First-principles data

| Crystal | Symmetry | System | Functional | Remark | V/N [A^3/atom] | experiment |
|---|---|---|---|---|---|---|
| C2Cl4N3P | Cmcm | - | HSE06+D3 | - | 21 | - |
| NbTi2Si3C6 | #156 | - | DFT (LDA) | - | 12 | - |
| lanthanum zinc aluminum silicide (LaZnAl2Si) | #107 | - | r2SCAN-L | - | 19 | - |
| La6SbBi5 | C2/m | -0.75% uniaxial strain along [100] | DFT-PBEsol | - | 35 | - |
| Ni2P | I4/mcm | - | DFT-PBEsol | - | 11 | Ni2P (P-62m): volume = 11.17 Å³/atom (diffraction) |
| Ti4WCo | Cmmm | - | HISS+SOC | - | 15 | - |
| francium nickel fluoride (Fr2NiF6) | #225 | - | DFT-HSE06 | - | 22 | - |
| tetragonal InTe | - | +0.8% uniaxial strain along [001] | DFT-r2SCAN | - | 33 | unstrained InTe (Fm-3m): volume = 29.22 Å³/atom (diffraction) |
| YCoF5 | C2/c | - | PET-OMat-S (machine-learned potential) | - | 15 | - |
| Mg5CuIn intermetallic | #123 | - | rSCAN | - | 21 | - |
| lithium iron lead oxide (LiFePb2O6) | #87 | - | MACE-MPA-0 (machine-learned potential) | - | 12 | - |
| B19 MoPt | - | - | DFT-r2SCAN | - | 15 | - |
| Hg5Se4Te | #160 | - | AM05 | - | 31 | - |
| Mn6NiBi2 intermetallic | #189 | - | DFT-PBEsol | - | 16 | - |
| CsMg3ZnNAs2 | #25 | - | DFT-PBEsol | - | 22 | - |
| Ti2AlC MAX phase | - | +3% biaxial strain in the (10-10) plane | optPBE-vdW | - | 15 | - |
| TaMoRuNi5 intermetallic | #25 | - | SevenNet-0 (machine-learned potential) | - | 13 | - |
| Pt8Al | I4/mmm | -1% uniaxial strain along [001] | vdW-DF-C09 | - | 15 | - |
| zinc cadmium telluride (ZnCd3Te4) | #221 | - | DFT-PBEsol | - | 26 | - |
| ZrPd6Ga intermetallic | #38 | - | DFT-PBEsol | - | 15 | - |
| iron aluminum germanide (Fe5Al4Ge) | #123 | - | DFT-r2SCAN | doubtful | 12 | - |
| manganese iron zirconium germanide (MnFeZrGe2) | #119 | +1% biaxial strain in the (110) plane | DFT-PBEsol | - | 15 | - |
| bismuth telluride (Bi8Te3) | #166 | at 2 GPa | DFT-r2SCAN | - | 34 | - |
| PdNi4 | C2/m | - | SevenNet-l3i5 (machine-learned potential) | - | 12 | - |
| S | #92 | at 4 GPa | optB88-vdW | - | 20 | S (Fddd) at ambient pressure: volume = 25.52 Å³/atom (diffraction) |
| Pb2HgO2Cl2 | C2/m | - | DFT-r2SCAN | - | 22 | - |
| Na3AuS2 | R32 | - | DFT-HSE06 | - | 30 | Na3AuS2 (R-3c): volume = 23.31 Å³/atom (diffraction) |
| TaNbSn4 intermetallic | #97 | +3% biaxial strain in the (110) plane | DFT-HSE06 | - | 23 | - |
| Pt5InAl4 intermetallic | #123 | - | r2SCAN-L | - | 15 | - |
| zirconium silicide (Zr2Si) | #129 | - | DFT-PBEsol | - | 19 | Zr2Si (I4/mcm): volume = 19.29 Å³/atom (diffraction) |
| YAlO2S | #99 | - | DFT-HSE06 | - | 14 | - |
| Co5Mo3 intermetallic | #123 | - | DFT-r2SCAN | - | 13 | - |